DFT results

* Se (C2/m): HSEsol calculated band gap Eg 0.0 eV; vs lab value: Se (hexagonal, P3121): band gap = 1.74 eV (300 K)
* cubic bismuth antimonide (Fm3̄m, cubic): r2SCAN+rVV10 calculated band gap Eg 0.0 eV
* monoclinic HfO2 (P21/c), -4.5% biaxial strain in the (010) plane: GLLB-SC calculated band gap Eg 6.8 eV; vs lab value: unstrained HfO2 (monoclinic, P21/c): band gap = 5.7 eV
* w-BN (P63mc), +1.6% biaxial strain in the (11-20) plane, other dimensions held: HSE06@PBE calculated band gap Eg 6.6 eV; vs lab value: unstrained BN (phase not stated): band gap = 6.4 eV (300 K, indirect)
* buetschliite (K₂CaC₂O₆), (0001)-plane biaxial strain: -1.5%: DFT (r2SCAN) calculated band gap Eg 5.0 eV
* wurtzite cadmium selenide: GW (G0W0@PBE) calculated band gap Eg 1.3 eV; vs lab value: band gap = 1.74 eV (300 K)
* NbReS4, sheet: hybrid DFT (HSE06) (remark: doubtful: the gap is so narrow that the bands may be crossed or inverted) calculated band gap Eg 0.0 eV
* tetragonal lanthanum aluminum germanide (I4₁md, tetragonal), +0.75% [110] uniaxial strain: DFT (PBE) calculated band gap Eg 0.0 eV; vs lab value: unstrained LaAlGe (body-centred tetragonal, LaPtSi type, I41md): band gap = 0 eV (metallic, no gap)
* cubic ordered Si₀.₆₂₅Ge₀.₃₇₅ (P4̄3m, cubic), under an applied pressure of 0.5 GPa: hybrid DFT (HSE06) calculated band gap Eg 1.0 eV
* orthorhombic lithium hydrogen sulfide (Ama2, orthorhombic): HSE06@PBE calculated band gap Eg 4.6 eV
* CdZnSn2O6 (R3): DFT (PBEsol) calculated band gap Eg 1.2 eV
* trigonal Al2 C4 Hf3 Nb3 (P3̄m1, trigonal): WC calculated band gap Eg 0.0 eV
* monoclinic Ca1 Na2 O4 Sn1 (C2/m, monoclinic), (010)-plane biaxial strain: +1.6%: DFT (LDA) calculated band gap Eg 1.9 eV
* Mg3ZnSi2O8 (R-3m), +2.4% biaxial strain in the (0001) plane: HSE06@PBE calculated band gap Eg 4.9 eV
* MoW2NbC4 (Pmm2), at 5 GPa: DFT (PBEsol) calculated band gap Eg 0.0 eV
* RbOH (Cmcm), -2% biaxial strain in the (001) plane: DFT (PBE) calculated band gap Eg 3.0 eV